Computed values

According to r2SCAN+D4, the (11$\bar{2}$0) surface plane of NaO in P6$_3$/mmc (3.7 Å film) has a calculated smallest direct gap of 1.745 eV.

According to GGA-PBEsol, AuSc$_3$O$_6$ in P$\bar{1}$ has a calculated smallest direct gap of 2.048 eV.

According to HSEsol, the (010) surface plane of AlIn$_2$NP$_2$ in Imm2 (9.8 Å film) has a calculated smallest direct gap of 0.718 eV.

At the r2SCAN+D3(BJ) level, a sheet of Sn4PtS5Se5 in Cm (2 layers) shows a calculated smallest direct gap of 1.182 eV.

At the HISS+SOC level, a film with its surfaces parallel to the (100) planes of CsHSe (about 10 Å thick (on the ordered crystal's own axes), with Rb for the outermost Cs) shows a calculated smallest direct gap of 3.810 eV.

According to HSE, the (100) surface plane of BeNaP in P4/nmm (9.4 Å film) has a calculated smallest direct gap of 1.834 eV.

At the HSE level, the (001) surface plane of InKS in Cmcm (12.0 Å film) shows a calculated smallest direct gap of 1.433 eV.

According to GGA-PBEsol, the (100) surface of SrZnOTe in Cmc21 (10.6 Å film) has a calculated smallest direct gap of 2.135 eV.

According to HSE, the (100) surface of CsYbI3 in Pnma (8.6 Å film) (remark: 4f levels left out) has a calculated smallest direct gap of 4.613 eV.

At the r²SCAN level, the (010) surface plane of Ge$_5$Si in P2$_1$/m (4.0 Å film, hydrogen-capped) shows a calculated smallest direct gap of 2.379 eV.

According to HSEsol, the (001) surface of Ba2GeO4 in I4/mmm (19.4 Å film) has a calculated smallest direct gap of 3.526 eV.

According to OFR2, As$_2$OS$_2$ in P1 has a calculated smallest direct gap of 1.426 eV.

According to r²SCAN, the (001) surface plane of γ-TaNO (12.8 Å film) has a calculated smallest direct gap of 2.208 eV. Measurements on bulk TaNO (C2/m) find a smallest direct gap of 2.59 eV (powder, optical).

According to HISS, the (010) surface of Sc2GaAlN4 in C2/m (4.6 Å film) has a calculated smallest direct gap of 1.932 eV.

At the r²SCAN level, the (100) surface plane of Hf$_2$N$_2$O in C2/m (4.4 Å film) shows a calculated smallest direct gap of 2.414 eV.

According to v2-sregTM, the (100) surface plane of CrBaO$_4$ in Cmcm (7.7 Å film) has a calculated smallest direct gap of 3.021 eV. In experiments on bulk CrBaO4 (Pnma), the band gap is 2.63 eV.